We ran r²SCAN+rVV10 on monoclinic ordered FeSe0.5S1.5 (space group P21, #4) and found that its volume per atom is 14 A^3/atom.
We ran r²SCAN+rVV10 on trigonal Mg5Se4I2 (space group P-3m1, #164) and found that its total magnetic moment per atom is 0.0 μB/atom.
When tetragonal ZrUO4 (space group P4/mmm, #123) is calculated with DFT (r2SCAN), the volume per atom is 12 A^3/atom.
When monoclinic WPb2O5 (space group C2/m, #12) is calculated with DFT (r2SCAN), the theoretical density is 7.98 g/cm³ and the cohesive energy is 5.35 eV/atom.
When the (010) surface of orthorhombic NiNbB (space group Cmcm, #63) (spin polarization neglected) is calculated with DFT (r2SCAN), the E_vac − E_F is 5.0 eV.
When monoclinic TcWCl7 (space group C2/m, #12) is calculated with r²SCAN+U+rVV10, the maximum magnetic moment on an individual atom is 1.92 μB and the saturation magnetization is 0.32 T.
We ran hybrid DFT (HSE06) on matlockite-type SrBrF and found that its theoretical energy gap is 6.4 eV.
We ran DFT (r2SCAN) on Sc2Ti2C (space group P-3m1) (remark: the magnetic order is undecided) and found that its total magnetic moment per atom is 0.0 μB/atom.
When Ra2CuWO6 (space group I4/mmm) is calculated with DFT (r2SCAN), the theoretical energy gap is 1.5 eV.
We ran r²SCANh on triclinic RbAs3O4Cl2 (space group P1, #1) and found that its theoretical lowest direct bandgap is 5.09 eV and its theoretical density is 3.17 g/cm³.
When monoclinic Cd3Sr2I10 (space group C2/m, #12) is calculated with HSE06+D3, the volume per atom is 36 A^3/atom.
We ran DFT (r2SCAN) on Ca2CdZn3 (space group R-3m) and found that its theoretical density is 5.12 g/cm³, its energy relative to competing phases is 58 meV/atom and its density of states at the Fermi energy is 0.49 per eV per atom.
We ran DFT (r2SCAN) on hexagonal GaMn4LiSe6 (space group P63, #173) and found that its volume per atom is 25 A^3/atom.
When monoclinic Sn2Hf5Te3Se9 (space group Pm, #6) is calculated with hybrid DFT (HSE06), the theoretical energy gap is 0.9 eV.
When tetragonal PdNiK2F6 (space group P4/mbm, #127) is calculated with r²SCAN+U fit to orders, Monte Carlo, the Néel temperature from energy mapping is 493 K.
When orthorhombic CrRb2O3 (space group Cmce, #64) is calculated with r²SCAN+U, the maximum magnetic moment on an individual atom is 1.41 μB, the saturation magnetization is 0.00 T and the energy advantage of parallel spin alignment over the best alternative arrangement is -48 meV per magnetic atom.
We ran DFT (r2SCAN) on monoclinic AlLiSeBr2 (space group Cc, #9) and found that its volume per atom is 28 A^3/atom.
We ran DFT (PBE) on monoclinic ZrIn2F6 (space group C2/c, #15) and found that its total magnetic moment per atom is 0.0 μB/atom.
In the lab, Mg(OH)Cl (phase not stated) shows a formation enthalpy of -191.2 kcal/mol. When Mg(OH)Cl (space group P63mc) is calculated with r²SCAN+rVV10, the E_f is -2.1 eV/atom.
When Rb3FeO3 (space group P21/m) is calculated with DFT (r2SCAN), the total magnetic moment per atom is 0.0 μB/atom.
When tetragonal Ti3Rb4F13 (space group I-4m2, #119) is calculated with r²SCAN+U, the theoretical density is 3.50 g/cm³ and the energy relative to competing phases is 42 meV/atom.
As measured, GeS (Pnma) has a smallest direct gap of 1.6 eV (single crystal, room-temperature absorption). When α-GeS is calculated with hybrid DFT (HSE06), the theoretical lowest direct bandgap is 0.69 eV.
When CaCoOsSi2 (space group I-4m2) is calculated with DFT (r2SCAN), the E_f is -0.6 eV/atom.
We ran r²SCAN+rVV10 on rhombohedral SmTlTe2 (space group R-3m, #166) and found that its volume per atom is 35 A^3/atom.
Experiment gives MnPb2O4 (P-421c) a volume of 14.98 Å³/atom (diffraction). When tetragonal MnPb2O4 (space group P42/mbc, #135) is calculated with DFT (r2SCAN), the volume per atom is 15 A^3/atom.
We ran r²SCAN+U on tetragonal PdMnTl2F6 (space group P4/mmm, #123) and found that its E_f is -2.1 eV/atom.
When trigonal CuNaF4 (space group P-3, #147) is calculated with DFT (r2SCAN), the volume per atom is 12 A^3/atom.
When orthorhombic Tl2LiBr3 (space group Cmcm, #63) is calculated with r²SCAN+rVV10, the theoretical density is 6.10 g/cm³, the energy relative to competing phases is 19 meV/atom and the cohesive energy is 2.99 eV/atom.
We ran DFT (r2SCAN) on tetragonal FeSr2O3Br (space group P4/nmm, #129) and found that its total magnetic moment per atom is 0.0 μB/atom.
We ran DFT (r2SCAN) on orthorhombic Zr2SrBaO6 (space group Cmmm, #65) and found that its theoretical density is 5.78 g/cm³, its energy relative to competing phases is 22 meV/atom and its cohesive energy is 6.80 eV/atom.
We ran DFT (r2SCAN) on orthorhombic Mn2RbP2H (space group Cmcm, #63) and found that its volume per atom is 19 A^3/atom.
We ran r²SCAN+rVV10 on cubic BeBaF4 (space group F-43m, #216) and found that its theoretical density is 4.11 g/cm³, its energy relative to competing phases is 211 meV/atom and its cohesive energy is 5.38 eV/atom.